First-principles data

formula  symmetry  system  lab value  functional  remark  result
Sr2Pd3ZnGa4  P-4m2  on the lattice of Sr2Au3ZnGa4  -  PET-OMat-S (machine-learned potential)  -  VRH shear modulus G 9.40 GPa; modulus of elasticity (Hill average) 26.57 GPa; c$_{11}$ 78.26 GPa; c$_{12}$ 29.28 GPa; c$_{13}$ 44.65 GPa; c$_{33}$ 68.27 GPa
AlCr$_8$  I4/mmm  -  -  BEEF-vdW  -  electronic DOS in a window of about ±0.2 eV centered on the Fermi energy 0.737 states/eV per atom
BiTiPbNaO$_6$  F$\bar{4}$3m  -  -  DD-r²SCANH  -  calculated bandgap energy 2.72 eV
C$_6$HF$_5$O  Cc  [100] axis strained uniaxially by -1%  -  BEEF-vdW  -  calculated bandgap energy 2.96 eV
Cu$_8$W  I4/mmm  -  -  PET-OMat-S (machine-learned potential)  -  min. optical phonon freq. at Γ (imag. as negative) -63.82 cm-1
InAg$_2$Gd  P4/mmm  ordering with P4/mmm symmetry, 67% of pairs unlike  InAg2Gd (Fm-3m): volume = 21.12 Å³/atom (diffraction)  PET-OMat-S (machine-learned potential)  -  volume per atom 22.9 Å³/atom
Nb$_2$GeAs$_3$  P$\bar{4}$m2  -  -  PET-MAD-S 1.6 (machine-learned potential)  -  formation energy per atom -0.48 eV/atom
palladium diselenide  Pa$\bar{3}$  -  -  HSE06+D3(BJ)  -  formation energy per atom -0.31 eV/atom
Ag$_7$Co  I4/mmm  -  -  DFT-HSE06  -  electronic DOS in a window of about ±0.4 eV centered on the Fermi energy 0.250 states/eV per atom; highest spin magnetic moment among all atomic sites 2.075 μ_B
anti-Ruddlesden–Popper Bi$_2$Ca$_4$O  -  strained +3.6% in shear between [001] and [100]  -  DFT (LDA)  -  calculated bandgap energy 0.73 eV
TiIr  P4/mmm  -  TiIr (phase not stated): band gap = 0 eV (a metal, no gap)  HSE12s+SOC  -  calculated bandgap energy 0.00 eV
Zn2Si2PSb2As  C2  +1.5% biaxial strain in the (001) plane  -  DFT-r2SCAN  -  strain-induced change in total energy 4.217 meV atom⁻¹; mean biaxial stress (tension positive) 1.907 GPa
BiTh  P6$_3$/mmc  -  -  DFT-PBEsol  without LO-TO splitting  maximum zone-center phonon frequency (no LO-TO splitting) 127 cm-1
eta2-CuAl  -  +2.25% equibiaxial strain in (001)  -  DFT-r2SCAN  -  maximum distance from Cu to its first-shell neighbors 2.698 Å; strain along the (001) plane normal -1.319 %
RuW$_3$N$_4$  Fmm2  -  -  SevenNet-l3i5 (machine-learned potential)  -  min. optical phonon freq. at Γ (imag. as negative) -105.3 cm-1
C$_6$H$_6$F$_8$O$_6$  C2/c  at 4 GPa  -  HSE06+D3(BJ)  -  calculated minimum direct band gap 6.586 eV
Ni$_6$TiP  P4/mmm  -  -  DFT-PBEsol  -  formation energy per atom -0.43 eV/atom
In$_2$AuNi$_2$Cu  Cmmm  -  -  DFT-r2SCAN  -  reflectivity R(λ = 589 nm) 58.23 %; refractive index n (λ = 589 nm) 2.385; imaginary part of the refractive index at 589 nm 3.373; refractive index n (λ = 193 nm) 1.068; imaginary part of the refractive index at 193 nm 1.836
In7GaP5Sb3  R3m  -0.75% biaxial strain in the (0001) plane  -  HSEsol  -  strain-induced change in total energy 1.292 meV atom⁻¹; mean biaxial stress (tension positive) -1.023 GPa
VTaSi$_6$C$_8$  Pm  [100] axis strained uniaxially by +3%  -  DFT-r2SCAN  -  unit-cell parameter a 5.550 Å; cell parameter along the b axis 3.098 Å; c lattice constant 10.58 Å; D$_{calc}$ 4.602 g/cc; average nearest-neighbor distance 1.912 Å; minimum first-shell distance around Ta 2.048 Å
ordered Au$_2$Te$_{0.5}$Se$_{2.5}$  I4/m  same cell size and shape as Ag$_4$TeSe$_5$  -  BEEF-vdW  -  electronic DOS in a window of about ±0.2 eV centered on the Fermi energy 0.460 states/eV per atom
AlAu$_2$AsSe$_4$  I$\bar{4}$  -  -  PET-OMat-S (machine-learned potential)  -  volume per atom 26.6 Å³/atom
C$_{28}$H$_{24}$N$_2$O$_4$Se$_4$  P$\bar{1}$  -  -  DFT (LDA)  -  calculated bandgap energy 1.18 eV
PtCo$_3$Ge$_4$  C2/m  same cell size and shape as Co$_3$NiGe$_4$  -  DFT-HSE06  -  calculated bandgap energy 0.00 eV
Fe$_5$Cr$_3$  Cmmm  -  -  optPBE-vdW  doubtful  magnetization M 0.46 μB/atom
CuInI4  C2/m  at 2 GPa  -  DFT-HSE06  -  calculated bandgap energy 0.47 eV
zinc tungstate  P2/c  at 10 GPa  ZnWO4 (P2/c) at ambient pressure: volume = 11.03 Å³/atom (diffraction)  DFT-HSE06  -  volume per atom 10.5 Å³/atom
wurtzite ZnTe  P63mc  -2.4% biaxial strain in the (10-10) plane, other dimensions held  ZnTe (P63mc): band gap = 2.3 eV (nanostructure, micro-photoluminescence of single nanowires at room temperature)  DFT-HSE06  -  calculated bandgap energy 2.33 eV
ordered Ta$_3$W$_{0.5}$Mo$_{0.5}$  Pmmm  -  -  DFT-PBEsol  -  electronic DOS in a window of about ±0.4 eV centered on the Fermi energy 1.066 states/eV per atom; energy relative to the I4/mmm ordering -0.502 meV atom⁻¹
Cu2Al5  R-3m  -1.6% biaxial strain in the (0001) plane  -  DFT-PBEsol  -  electronic DOS in a window of about ±0.2 eV centered on the Fermi energy 0.322 states/eV per atom; strain-induced change in total energy 4.562 meV atom⁻¹; mean biaxial stress (tension positive) -3.243 GPa
C$_2$H$_6$N$_4$Se$_2$  P2$_1$/c  +0.5% equibiaxial strain in (001)  -  r²SCAN+D3(BJ)  -  electron band mass 3.42 mₑ
Cd$_5$BeS$_6$  P3m1  -  -  DFT-r2SCAN  -  harmonic mean of the directional hole effective masses 0.494 mₑ